Sc$_{2}$GaAlO$_{6}$ (space group P-6m2), -1.2% (0001) biaxial strain by HSE06 hybrid DFT => calculated minimum vertical band gap 5.184 eV
NbWMo$_{2}$S$_{8}$ (space group P3m1), uniaxial strain ∥ [1-100]: +1.5%, transverse dimensions constant by GFN1-xTB (tight binding) => calculated electronic band gap 0.00 eV
MgO, +2.4% (111) biaxial strain by GGA-PBE => static dielectric constant 12.3; vs observed: unstrained MgO (rocksalt, Fm-3m): static permittivity 9.83 (300 K)
NiCoO$_{2}$ (space group R-3m), lattice parameters set to PtCoO$_{2}$ values by GGA-PBE => net magnetic moment μ 0.19 Bohr magnetons per atom
Na$_{3}$Cr$_{3}$GeO$_{8}$ (space group P2/m), under uniaxial strain of +1% in the [010] direction by GGA-PBEsol => lattice parameter along the a axis 5.001 angstrom, lattice constant b 5.952 angstrom, c-axis lattice parameter 5.690 angstrom, volumetric mass density 4.389 g/cm³, average nearest-neighbor distance 2.032 angstrom, d$_{min}$(Cr–first shell) 1.992 angstrom
Nb$_{5}$CN$_{4}$ (space group P-6m2), external pressure of 6 GPa by GGA-PBEsol => lattice parameter along the a axis 2.933 angstrom, c-axis lattice parameter 14.18 angstrom, volumetric mass density 8.372 g/cm³, average nearest-neighbor distance 2.197 angstrom, d$_{min}$(N–first shell) 2.186 angstrom, d$_{max}$ from N to its first coordination shell 2.238 angstrom
Mg$_{3}$CdZn$_{2}$O$_{6}$ (space group Cm), +2% (001) biaxial strain by GGA-PBE (remark: doubtful) => hole effective mass (harmonic mean over directions) 0.969 m0
SnSSe, 2D sheet by rSCAN (remark: doubtful) => EA 5.42 eV
PtO2 (space group Fm-3m) by GGA-PBE => volume 10.7 Å³ per atom
Al2PAs (space group R3m) by revPBE => CBM effective mass 0.32 m0
β-Zr (space group Im-3m), at 1 GPa by r2SCAN meta-GGA => lattice parameter along the a axis 3.566 angstrom, volumetric mass density 6.679 g/cm³, average nearest-neighbor distance 3.089 angstrom, d$_{min}$(Zr–first shell) 3.089 angstrom, d$_{max}$ from Zr to its first coordination shell 3.089 angstrom, ΔV/V -1.101 %; vs observed: Zr (β (bcc), Im-3m) at ambient pressure: density 6.4 g/cm³; Zr (β, bcc, Im-3m) at ambient pressure: a = 3.62 Å
MgGeNP (space group P3m1), under uniaxial strain of -1% in the [11-20] direction by PET-OMAD-S+D3(BJ) (machine-learned potential) => strain energy per atom 0.830 meV/atom, uniaxial stress (tension positive) -1.570 GPa
tetragonal K$_{2}$SnCl$_{6}$ (space group P4/mnc), under uniaxial strain of +1.5% in the [001] direction by rSCAN (remark: doubtful) => hole effective mass (harmonic mean over directions) 2.154 m0
Nb2Se5 (space group I4/mmm) by r2SCAN meta-GGA => density of states within about 0.2 eV of the Fermi energy 0.497 states/eV per atom
Cd$_{3}$SeTe$_{2}$ (space group P3m1), external pressure of 1.5 GPa by PET-MAD-S 1.6 (machine-learned potential) => volume 32.0 Å³ per atom
chalcopyrite LiGaTe$_{2}$ by GGA-PBEsol => volume 29.3 Å³ per atom
TiNb$_{2}$CN$_{2}$ (space group P3m1) by r2SCAN meta-GGA => density of states within about 0.2 eV of the Fermi energy 0.445 states/eV per atom
PtNi$_{3}$Al$_{4}$ (space group P4/mmm) by rSCAN => density of states within about 0.2 eV of the Fermi energy 0.393 states/eV per atom
MnPTe$_{3}$ (space group C2/m) by rev-vdW-DF2 => formation energy per atom 0.00 eV/atom
layered hexagonal AlN (space group P63/mmc), +1.5% biaxial strain in the (10-10) plane by r2SCAN meta-GGA => static dielectric constant 45.4; vs observed: unstrained AlN (P63mc): static permittivity 9.1 (zero frequency)
GaAlN$_{2}$ (space group R-3m) by PBE0@PBE => calculated minimum vertical band gap 4.909 eV
tistarite (Ti$_{2}$O$_{3}$) by DFT-LDA => volume 9.9 Å³ per atom; vs observed: volume 10.53 Å³/atom (diffraction)
Zr$_{3}$Se (space group P6$_{3}$22) by GGA-PBE => volumetric mass density 6.213 g/cm³, average nearest-neighbor distance 2.586 angstrom, lattice parameter along the a axis 6.115 angstrom, c-axis lattice parameter 5.821 angstrom, average distance from the Se site to its 6 nearest neighbors 2.586 angstrom
Li$_{2}$VBiO$_{6}$ (space group R3) by B3LYP => calculated electronic band gap 2.78 eV
Pb2TiNbO6 (space group P4/mmm) by LAK => net magnetic moment μ 0.06 Bohr magnetons per atom
MnBr$_{2}$, 2D sheet, lattice parameters set to MnCl$_{2}$ values by r2SCAN meta-GGA => net magnetic moment μ 1.67 Bohr magnetons per atom
ZnGeN$_{2}$ (space group R3m), external pressure of 10 GPa by GGA-PBEsol => lattice parameter along the a axis 3.126 angstrom, c-axis lattice parameter 15.48 angstrom, volumetric mass density 6.313 g/cm³, average nearest-neighbor distance 1.846 angstrom, d$_{max}$ from N to its first coordination shell 2.023 angstrom, ΔV/V -5.254 %
SnF$_{2}$ (space group P4$_{1}$2$_{1}$2), (110) in-plane biaxial strain of +2%, no out-of-plane cell relaxation by PBEsol0 => calculated minimum vertical band gap 5.521 eV
Si$_{3}$Ge$_{2}$Sn (space group P3m1), +1.2% (0001) biaxial strain by GGA-PBEsol => strain energy per atom 3.270 meV/atom, half-trace of the in-plane stress tensor (compression negative) 1.906 GPa
CdAg$_{2}$Ge (space group Fm-3m) by GGA-PBE => density of states within about 0.2 eV of the Fermi energy 0.341 states/eV per atom, average band velocity magnitude at E$_{F}$ 9.605 10⁵ m/s, elastic tensor component C$_{11}$ 65.85 GPa, elastic tensor component C$_{12}$ 74.51 GPa, elastic tensor component C$_{44}$ 13.04 GPa, Drude plasma energy ħω_p averaged over directions 6.433 eV
CsKH$_{6}$SnO$_{6}$ (space group R3), (0001) in-plane biaxial strain of +3%, no out-of-plane cell relaxation by HSE06@PBE => calculated minimum vertical band gap 5.410 eV
Pt (space group Fm-3m) by BLYP => volume 16.7 Å³ per atom; vs observed: volume 15.08 Å³/atom (diffraction)